Computed values

| Formula | Symmetry | System | Method | Average volume per atom [A^3/atom] | measured |
|---|---|---|---|---|---|
| CsAgF6 (cesium silver fluoride) | R-3 | - | r2SCAN+rVV10 | 16.6 | - |
| Rb2B4O7 | Fdd2 | - | r2SCAN+rVV10 | 12.9 | Rb2B4O7 (P-1): volume 12.80 Å³/atom (diffraction) |
| CeB2C | R-3m | - | DFT-r2SCAN | 11.9 | volume 11.85 Å³/atom (diffraction) |
| ordered CdI0.5Br1.5 | Pmn2_1 | - | HSE06+D3 | 29.8 | - |
| NaLi2LaAs2 (sodium lithium lanthanum arsenide) | P-3m1 | - | DFT-r2SCAN | 20.6 | - |
| YP2O6F | C2/m | - | DFT-r2SCAN | 13.5 | - |
| intermetallic Cs4AuBi3 | C2 | spin polarization neglected | r2SCAN+rVV10 | 45.9 | - |
| CaMg4B | P-3m1 | - | DFT-PBEsol | 21.0 | - |
| Cs2CuHCl6 | I4/mmm | - | r2SCAN+rVV10 | 26.1 | - |
| RbAlTe2 (rubidium aluminum telluride) | I-4m2 | - | r2SCAN+rVV10 | 34.1 | - |
| intermetallic Hg3Tl | Pm-3m | - | DFT-PBEsol | 25.1 | volume 24.72 Å³/atom (diffraction) |
| Sr2Nb2O5 (strontium niobium oxide) | P4/mmm | - | DFT-r2SCAN | 14.5 | - |
| Na5Li4Ta3S12 (sodium lithium tantalum sulfide) | Pmn2_1 | - | DFT-r2SCAN | 24.8 | - |
| KNaAu2H6 | I-4m2 | - | DFT-r2SCAN | 13.0 | - |
| ScNbB4 (scandium niobium boride) | P6/mmm | - | DFT-r2SCAN | 9.5 | - |
| PdZrCl8 (palladium zirconium chloride) | P2 | - | HSE06+D3 | 25.1 | - |
| ThZr2GeO8 | I-42m | - | DFT-r2SCAN | 12.2 | - |
| Li6CaAlSi (lithium calcium aluminum silicide) | P3m1 | - | DFT-r2SCAN | 17.6 | - |
| ordered GaI0.5Br0.5 | Amm2 | - | r2SCAN+rVV10 | 31.9 | - |
| strontium squarate | P4/m | - | DFT-r2SCAN | 13.2 | - |
| 3R-molybdenum ditelluride | - | - | r2SCAN+D4 | 26.0 | MoTe2 (P63/mmc): volume 24.96 Å³/atom (diffraction) |
| intermetallic SrMg3Pd | P4/mbm | - | DFT-r2SCAN | 24.9 | - |
| ScRuP | Pnma | - | DFT-r2SCAN | 15.0 | - |
| Li4CdAs2 (lithium cadmium arsenide) | R3m | - | r2SCAN+rVV10 | 16.7 | - |